DFT results

monoclinic In$_{2}$Ga$_{2}$PN$_{2}$Sb [C2], 1/1 superlattice by MACE-MPA-0 (machine-learned potential) => elastic Debye temperature 265.6 K
W4B3C3 [Amm2], 1 + 1 superlattice by BLYP (remark: doubtful: it includes the strain energy of another functional's geometry) => formation energy 0.31 eV/atom
orthorhombic Zn$_{2}$TaN$_{3}$ [Cmc2$_{1}$] by PET-OMAD-S (machine-learned potential) => volume 12.5 Å³/atom
cubic CoPt$_{3}$ [Pm$\bar{3}$m] by PET-OMat-S (machine-learned potential) => volume 14.6 Å³/atom; vs expt.: volume = 14.06 Å³/atom (diffraction)
hexagonal Ni$_{3}$Sn [P6$_{3}$/mmc] by r2SCAN-L (remark: doubtful: it includes the strain energy of another functional's geometry) => formation energy -0.14 eV/atom; vs expt.: formation enthalpy = -99.6 kJ/mol (LT, 298 K, nominal composition Ni0.74Sn0.26, tin solution calorimetry)
BaPdRuSi2 [I-4m2] by DFT (r2SCAN) => reflectance at 589 nm 43.92 %, refractive index at 589 nm 2.769, extinction coefficient at 589 nm 2.354, refractive index at 193 nm 1.758, extinction coefficient at 193 nm 1.389
tetragonal Cu$_{6}$InSn [P4/mmm], 1/1 superlattice by DFT (r2SCAN) => density of states within about 0.4 eV of the Fermi level 0.270 states/eV per atom
rhombohedral Hf$_{3}$Zr$_{3}$N$_{2}$ [R$\bar{3}$], 2/2 superlattice by DFT-PBEsol => volume 17.3 Å³/atom